Q: What does SevenNet-0 (machine-learned potential) give for Ti2GeSi3 (space group C2) (+2.25% shear strain between [100] and [010])?
A: The energy relative to the unstrained cell is 1.204 meV/atom and the shear stress is 1.169 GPa.

Q: What does DFT-PBE give for marcasite-type RuSb2 (space group Pnnm)?
A: The lowest optical phonon at the zone centre (negative if imaginary) is 87.00 cm⁻¹.

Q: What does DFT-PBEsol give for ordered Ge0.25Si0.75O2 (space group P321) (P321 site ordering, fraction of unlike pairs = 12%)?
A: The formation energy is -2.58 eV per atom.

Task: estimate the MACE-MPA-0 (machine-learned potential) result for Ta5WN3 (space group Cm).
Answer: lowest optical phonon at the zone centre (negative if imaginary) 74.86 cm⁻¹

Q: What does revPBE give for a 2D form of ordered Hf0.5Ti0.5STe0.25Se0.75 (uniaxial strain ε_xx = +0.75%, x ∥ shortest lattice vector) (remark: doubtful)?
A: The electron affinity is 5.25 eV.

Q: What does DFT (LDA) give for NiMoP2 (space group P63/mmc) (under uniaxial strain of -1.2% in the [0001] direction)?
A: The volume is 12.9 Å³ per atom.

Task: estimate the SevenNet-l3i5 (machine-learned potential) result for PbGeSiO6 (space group P2).
Answer: formation energy -1.58 eV per atom

Q: What does DFT-r2SCAN give for Li2VCrO4 (space group C2/c)?
A: The largest spin moment on one atom is 2.900 μB.

Q: What does DFT-r2SCAN give for Rb2VI6O18 (space group P-1)?
A: The largest spin moment on one atom is 0.990 μB.

Q: What does DFT-PBE give for HfSiC2 (space group P63mc) ((0001) plane strained biaxially by +1.6%)?
A: The calculated smallest direct gap is 1.346 eV.

In the lab, LaTiO3 (Pm-3m) shows a volume of 12.05 Å³/atom (diffraction).
Q: What does DFT-PBE give for LaTiO3 (space group P3m1)?
A: The volume is 13.5 Å³ per atom.

Q: What does DFT-PBEsol give for CoPt2Si6 (space group Immm)?
A: The density is 7.784 g/cm³, the mean distance to the nearest neighbour is 2.345 Å, the lattice constant a is 3.916 Å, the lattice constant b is 5.691 Å, the lattice constant c is 11.82 Å and the mean distance from the Pt site to its 8 nearest neighbours is 2.482 Å.

Q: What does DFT-PBE give for Tl2Te5 (space group I4/m)?
A: The hole mass (harmonic mean over directions) is 0.264 m_e.

Task: estimate the DFT-PBEsol result for ordered W0.5Mo0.5 (space group Cmmm) ((100) plane strained biaxially by +2%) (remark: without LO-TO splitting).
Answer: highest zone-center phonon frequency 227 cm⁻¹

Task: estimate the DFT-r2SCAN result for SnGe (space group I-4m2).
Answer: lowest optical phonon at the zone centre (negative if imaginary) 44.52 cm⁻¹

Task: estimate the DFT (LDA) result for ordered PtS0.5Se1.5 (space group P-3m1) (P-3m1 site ordering, fraction of unlike pairs = 12%) (remark: doubtful: it includes the strain energy of another functional's geometry).
Answer: formation energy -0.40 eV per atom

Task: estimate the DFT-PBE result for a 2D form of TaS2.
Answer: density of states within about 0.2 eV of the Fermi level 0.513 states/eV per atom

Q: What does DFT-r2SCAN give for Ti2TaVSi8 (space group C222)?
A: The volume is 13.7 Å³ per atom.

Task: estimate the DFT-PBEsol result for Au2CdSnS4 (space group I-42m).
Answer: volume 23.6 Å³ per atom

Q: What does DFT-PBEsol give for CuAuRe2O8 (space group I-4)?
A: The density is 8.194 g/cm³, the mean distance to the nearest neighbour is 1.832 Å, the lattice constant a is 5.489 Å, the lattice constant c is 10.23 Å and the mean distance from the Cu site to its 8 nearest neighbours is 2.445 Å.

Q: What does optB88-vdW give for HfZrN (space group Pm) ((001) plane strained biaxially by +1.5%)?
A: The density of states within about 0.4 eV of the Fermi level is 0.525 states/eV per atom.

Task: estimate the DFT-PBEsol result for SrCaPbTiO6 (space group I-4) (remark: without LO-TO splitting).
Answer: highest zone-center phonon frequency 738 cm⁻¹

Task: estimate the DFT-r2SCAN result for BaRbFe4As4 (space group Cmmm) (spins alternating (001) planes).
Answer: calculated band gap 0.00 eV

Q: What does DFT-PBEsol give for TlCu2Br3 (space group Cmcm)?
A: The calculated smallest direct gap is 1.791 eV.

Q: What does DFT-PBEsol give for Cs2Tl2BrCl5 (space group I4mm) (-1.2% uniaxial strain along [100])?
A: The energy relative to the unstrained cell is 0.236 meV/atom and the uniaxial stress, positive in tension is -0.164 GPa.

Task: estimate the PBE+U result for HCrO2 (space group I4/m) (remark: doubtful: it includes the strain energy of another functional's geometry).
Answer: energy relative to the Cmcm structure 88.69 meV/atom

In the lab, AgBiSe2 (P-3m1) shows a formation enthalpy of -0.244 eV/atom (298 K, EMF).
Task: estimate the SevenNet-l3i5 (machine-learned potential) result for AgBiSe2 (space group P3m1) (remark: doubtful: it relaxed to a cell whose proportions differ from the given one's by over 8%).
Answer: formation energy -0.17 eV per atom

Q: What does PET-OMat-S (machine-learned potential) give for LaNiSi (space group I41md)?
A: The volume is 20.4 Å³ per atom.

As measured, Sr2CuWO6 (I4/m) has a = 5.429, c = 8.416 Å (300 K, neutron powder diffraction).
Q: What does DFT-PBE give for double perovskite Sr2CuWO6?
A: The lattice constant a is 5.447 Å, the lattice constant c is 8.666 Å, the density is 6.700 g/cm³ and the mean distance to the nearest neighbour is 2.087 Å.

Measurements on unstrained SbSBr (Pnma) find a band gap of 2.22 eV.
Q: What does HSE06@PBE give for SbSBr (space group Pnma) (+2.25% equibiaxial strain in (001), other strain components zero)?
A: The calculated smallest direct gap is 2.533 eV.

Task: estimate the PBE+D3(BJ) result for SnSeTe (space group P3m1) (on the lattice of PtSeTe).
Answer: mean distance to the nearest neighbour 2.733 Å and mean distance from the Sn site to its 6 nearest neighbours 2.752 Å

Task: estimate the DFT-PBE result for ordered Zr0.5Ti0.5Se2 (space group P-4m2) (remark: doubtful).
Answer: density of states within about 0.2 eV of the Fermi level 0.112 states/eV per atom